Computed values

| Compound | Symmetry | Case | measured | Functional | Remark | Result |
|---|---|---|---|---|---|---|
| lutetium oxysulfide | #164 | - | - | MACE-MPA-0 (machine-learned potential) | - | average volume per atom 15.3 Å3/atom |
| nickel metavanadate | #12 | - | - | DFT-PBEsol | - | magnetization M 0.22 μB/atom |
| K2PbClF6 | #225 | - | - | DFT-PBEsol | - | average volume per atom 20.9 Å3/atom |
| Ti4FeIr2Co | #166 | - | - | MACE-MPA-0 (machine-learned potential) | - | average volume per atom 14.3 Å3/atom |
| SrHfMoO6 | F-43m | - | - | DFT-PBE | - | average volume per atom 14.2 Å3/atom |
| MnTa2NbO8 | Imm2 | - | - | DFT-r2SCAN | not the ground state; doubtful: it includes the strain energy of another functional's geometry | E_form -2.82 eV/atom |
| 6H-SiC | P63mc | - | volume 10.36 Å³/atom (6-layer polytype, diffraction) | PET-MAD-S 1.6 (machine-learned potential) | - | average volume per atom 10.4 Å3/atom |
| orthorhombic tridymite (SiO2) | C2221 | -4.5% uniaxial strain along [010], other dimensions held | - | DFT-PBE | - | E_strained − E_unstrained 8.238 meV/atom; σ (uniaxial, tension positive) -3.430 GPa |
| perovskite RbMnF3 | Pm-3m | +2.4% biaxial strain in the (001) plane | - | DFT (LDA) | - | magnetization M 0.00 μB/atom |
| Hf3TiTe8 | P2/m | - | - | DFT-PBE | - | calculated band gap Eg 0.00 eV |
| GST124 | - | two-dimensional crystal | - | PBE+D2 | - | calculated min. direct gap 0.567 eV |
| ZrSi3O8 | C2 | - | - | DFT-PBEsol | - | CBM effective mass 0.68 m0 |